{"compound": "Ti3TaSr4O12", "space_group": "Im-3m", "system": "neutral point defect V_Sr, 40-atom cell", "method": "r2SCAN meta-GGA", "average nearest-neighbor outward relaxation at the defect site [angstrom]": 0.083, "maximum displacement of a host atom from its unrelaxed position [angstrom]": 0.091}
{"compound": "CsRbNa2SeS", "space_group": "Imm2", "method": "DFT (PBEsol)", "ΔH_mix relative to CsRbNa2S2 (P4mm) and CsRbNa2Se2 (P4mm) [meV atom⁻¹]": 3.788, "harmonic mean of the directional hole effective masses [m_e]": 1.137}
{"compound": "NiHfSi2", "space_group": "P4/nmm", "system": "point defect Au_Ni, 1 in 8", "method": "r2SCAN meta-GGA", "substitutional energy [eV]": 1.65}
{"compound": "C-type gadolinium(III) oxide", "system": "point defect Lu_Gd (site 1 of 2), 1 in 16", "method": "r2SCAN meta-GGA", "net spin magnetisation per cell [μB]": 105, "max. atomic spin moment ms [μB]": 6.918}
{"compound": "TaW3SSe7", "space_group": "Cm", "method": "TASK", "remark": "doubtful: the cell's symmetry or starting geometry may have kept it from a lower structure", "DOS within ~0.4 eV of EF [states/eV per atom]": 0.220}
{"compound": "WCrN2", "space_group": "Cm", "system": "point defect Mo_Cr, 1 in 8", "method": "DFT (PBEsol)", "DOS within ~0.4 eV of EF [states/eV per atom]": 0.498, "spin polarisation of the electronic states near the Fermi level [%]": 5.13, "net spin magnetisation per cell [μB]": 1.718, "max. atomic spin moment ms [μB]": 2.175}
{"compound": "Fe2Sr2BaO6", "space_group": "I4/mmm", "method": "PET-OMat-S (machine-learned potential)", "remark": "not the ground state", "V/N [Å3/atom]": 15.1}
{"compound": "Au2In3Sb", "space_group": "P-4m2", "system": "Pb substituting for In (site 3 of 3), 16.7% Pb", "method": "r2SCAN meta-GGA", "cell parameter a [angstrom]": 4.734, "lattice parameter c [angstrom]": 6.724, "average distance from the impurity site to the 4 nearest atoms [angstrom]": 2.965, "ΔV_atom/V_atom [%]": 2.610}
{"compound": "Pb3CdSnS5", "space_group": "Cm", "system": "neutral H interstitial, 30-atom cell, from the pure elements", "method": "PET-MAD-S 1.6 (machine-learned potential)", "E_form [eV]": 1.03}
{"compound": "Rh3W", "space_group": "P6_3/mmc", "system": "point defect Sr_Rh, 1 in 18", "method": "r2SCAN meta-GGA", "DOS within ~0.4 eV of EF [states/eV per atom]": 0.737}
{"compound": "SrNiCu2", "space_group": "R3m", "system": "neutral Sr vacancy, 32-atom cell, from the pure elements", "method": "r²SCAN+rVV10", "E_form [eV]": 2.95}
{"compound": "(110)-oriented Ag8Sb surface", "space_group": "I4/mmm", "system": "12.3 Å film", "method": "WC", "remark": "doubtful: it includes the strain energy of another functional's geometry", "γ_surf [J m⁻²]": 1.34}
{"compound": "Ru3PtNi2", "space_group": "Pmma", "system": "(100) surface, 5.6 Å film", "method": "r2SCAN meta-GGA", "γ_surf [J m⁻²]": 2.64}
{"compound": "(100)-oriented Au2Pd5Sb surface", "space_group": "I4/mmm", "system": "8.2 Å film", "method": "DFT (PBEsol)", "work function [eV]": 5.04}
{"compound": "phenacite-type germanium(IV) nitride", "system": "point defect Re_Ge, 1 in 18", "method": "M11", "theoretical gap between the highest occupied and lowest unoccupied levels [eV]": 7.073, "net spin magnetisation per cell [μB]": 1, "max. atomic spin moment ms [μB]": 0.887}
{"compound": "NiRu", "space_group": "P3m1", "system": "point defect Cu_Ni (site 3 of 4), 25% Cu", "method": "r2SCAN meta-GGA", "cell parameter a [angstrom]": 2.640, "lattice parameter c [angstrom]": 16.36, "average distance from the impurity site to the 12 nearest atoms [angstrom]": 2.609, "ΔV_atom/V_atom [%]": 1.230}
{"compound": "InY3O", "space_group": "Pm-3m", "system": "point defect Cd_In, 1 in 8", "method": "SevenNet-0 (machine-learned potential)", "substitutional energy [eV]": 0.76}
{"compound": "Nb3In", "space_group": "Pm-3n", "system": "Hf substituting for In, 1 in 8", "method": "r2SCAN meta-GGA", "substitutional energy [eV]": -0.14}
{"compound": "clinopyroxene FeCaGe2O6", "method": "DFT (PBEsol)", "DOS within ~0.4 eV of EF [states/eV per atom]": 0.221, "spin polarisation of the electronic states near the Fermi level [%]": -94.70, "max. atomic spin moment ms [μB]": 3.485, "experimental value": "ordered moment 4.4 μB (for Fe, 4 K, neutron powder diffraction)"}
{"compound": "Zn11Ca", "space_group": "I4_1/amd", "system": "neutral point defect V_Zn (site 3 of 3), 24-atom cell", "method": "r²SCAN+D3(BJ)-ATM", "DOS within ~0.4 eV of EF [states/eV per atom]": 0.225}
{"compound": "LaNa2SbTe4", "space_group": "P2/m", "system": "neutral point defect La_Na (site 1 of 2), 32-atom cell", "method": "r2SCAN meta-GGA", "average nearest-neighbor outward relaxation at the defect site [angstrom]": -0.109, "maximum displacement of a host atom from its unrelaxed position [angstrom]": 0.192}
{"compound": "Cd2Zn2Se3Te", "space_group": "R3m", "method": "r2SCAN meta-GGA", "V/N [Å3/atom]": 27.2}
{"compound": "ScCr2Ga4", "space_group": "I4/mmm", "system": "(101) surface, 11.8 Å film", "method": "r2SCAN meta-GGA", "remark": "doubtful", "work function [eV]": 4.67}
{"compound": "VNi3", "space_group": "P63/mmc", "method": "r2SCAN meta-GGA", "cell parameter a [angstrom]": 4.938, "lattice parameter c [angstrom]": 4.116, "density [g cm⁻³]": 8.674, "mean NN distance [angstrom]": 2.464, "shortest interatomic distance [angstrom]": 2.462}
{"compound": "PdCa4O6", "space_group": "R-3c", "system": "point defect N_O, 1 in 24", "method": "r²SCAN+D3(BJ)-ATM", "net spin magnetisation per cell [μB]": 1, "max. atomic spin moment ms [μB]": 0.663}
{"compound": "AgNaTeI6", "space_group": "R3", "method": "PET-OMat-S+D3(BJ) (machine-learned potential)", "incompressibility [GPa]": 15}
{"compound": "InGa3AlSb5", "space_group": "Cm", "method": "PET-OMat-S (machine-learned potential)", "G_VRH [GPa]": 24.84, "Hill-averaged Young's modulus [GPa]": 62.32, "isotropic Poisson ratio (VRH)": 0.254, "theoretical Vickers hardness (Hv, empirical model) [GPa]": 3.751, "longitudinal sound speed in the polycrystalline material [km/s]": 3.847, "polycrystalline transverse sound velocity [km/s]": 2.208}
{"compound": "TiZr2C", "space_group": "P-6m2", "system": "point defect P_C, 1 in 8", "method": "DFT-LDA", "remark": "doubtful: the average over energy may be far from the value at the Fermi level itself, and can even change the other way", "DOS within ~0.4 eV of EF [states/eV per atom]": 0.914}
{"compound": "SnGeS4", "space_group": "I-4", "method": "MS1", "formation energy per atom [eV per atom]": -0.36}
{"compound": "PdIn", "space_group": "Pm-3m", "system": "Nb substituting for In, 1 in 16", "method": "DFT (PBEsol)", "DOS within ~0.4 eV of EF [states/eV per atom]": 0.465}
{"compound": "CaAg2Ga2", "space_group": "P4/nmm", "system": "(100) surface, 6.4 Å film", "method": "HSE06 hybrid DFT", "theoretical energy band gap [eV]": 0.00}
{"compound": "CaAg4Al8Si", "space_group": "P4mm", "system": "neutral Si-on-Ag antisite (site 2 of 4), 28-atom cell, from the pure elements", "method": "SG4", "E_form [eV]": 0.11}